{"formula": "CuPt-ordered InGaP2", "case": "(11-20) surface plane, slab thickness = 6.1 Å", "xc": "GGA-PBE", "surface energy [J/m²]": 0.64}
{"formula": "RbScO2", "sg": "R-3m, No. 166", "case": "(11-20) surface plane, slab thickness = 8.0 Å", "xc": "DFT-LDA", "surface energy [J/m²]": 1.09}
{"formula": "W3Ge2Si4", "sg": "Fmm2, No. 42", "case": "(010) surface plane, slab thickness = 13.9 Å", "xc": "rev-vdW-DF2", "density of states within about 0.2 eV of the Fermi level [states/eV per atom]": 0.562}
{"formula": "Pb3S2Se", "sg": "Immm", "xc": "GGA-PBEsol", "lattice constant a [Å]": 4.219, "lattice constant b [Å]": 5.977, "lattice constant c [Å]": 12.66, "density [g/cm³]": 7.954, "mean distance to the nearest neighbour [Å]": 2.955, "shortest distance between two atoms [Å]": 2.943}
{"formula": "Hg2TeSe", "sg": "P-4m2, No. 115", "xc": "DFT-LDA", "highest zone-centre vibration of the computed cell [cm⁻¹]": 182.3, "energy of mixing from HgSe and HgTe in the F-43m structure [meV/atom]": 10.38}
{"formula": "Ni3Sn4", "sg": "C2/m, No. 12", "xc": "PET-OMat-S (machine-learned potential)", "volume [Å³ per atom]": 18.2, "experimental value": "volume = 17.86 Å³/atom (diffraction)"}
{"formula": "TaWMoP3", "sg": "P3m1", "case": "neutral P vacancy (next to 3 Mo and 3 Ta), 24-atom cell, from the pure elements", "xc": "r2SCAN meta-GGA", "formation energy [eV]": 3.64}
{"formula": "γ′-TaCo3", "case": "(111) surface plane, slab thickness = 6.3 Å", "xc": "PET-MAD-S 1.6 (machine-learned potential)", "surface energy [J/m²]": 3.12}